Within r2SCAN+rVV10, rhombohedral GeSb<sub>2</sub>S<sub>4</sub> [R-3m, #166] ((0001) plane strained biaxially by -1%) is found to have an electronic density of states near the Fermi level (within about 0.2 eV) of 0.332 states/eV per atom, an energy difference ΔE with respect to the unstrained lattice of 2.098 meV atom⁻¹ and an average in-plane stress (tensile positive) of -1.581 GPa.
hexagonal TaWMoN<sub>3</sub> [P-6, #174] was studied in DFT (PBE), where its electronic density of states near the Fermi level (within about 0.2 eV) equals 0.581 states/eV per atom.
monoclinic In<sub>3</sub>Ga<sub>2</sub>AlP<sub>6</sub> [Cm, #8] (+2% axial strain along [100] at fixed cross-section) was studied in PBE0@PBE, where its computed band-gap energy equals 2.17 eV.
high cristobalite (silicon dioxide) ((111) plane strained biaxially by -0.5%) was studied in non-SCC DFTB (tight binding), where its volume equals 16.1 Å³/atom. In experiments on unstrained SiO2 (Fd-3m), the volume is 15.04 Å³/atom (diffraction).
An isolated sheet of TaSnSe<sub>4</sub> (+2.4% in-plane biaxial strain) was studied in DFT (PBEsol), where its nearest-neighbor distance averaged over all atoms equals 2.631 Å, its thickness d from the bottommost to the topmost atom equals 3.349 Å, its minimum first-shell distance around Ta equals 2.581 Å and its longest Ta–neighbour distance in the first coordination sphere equals 2.625 Å.
Within MACE-MPA-0 (machine-learned potential), SrScGaO4 [I4mm] is found to have an E<sub>f</sub> of -2.65 eV per atom.
Within DFT-LDA, Zn2PH [P-6m2] (at 6 GPa) is found to have an electronic density of states near the Fermi level (within about 0.2 eV) of 0.081 states/eV per atom.
HfZr2TiO8 [P2] (+0.75% shear strain between [010] and [001]) was studied in PBEsol+U, where its computed direct band gap equals 3.189 eV.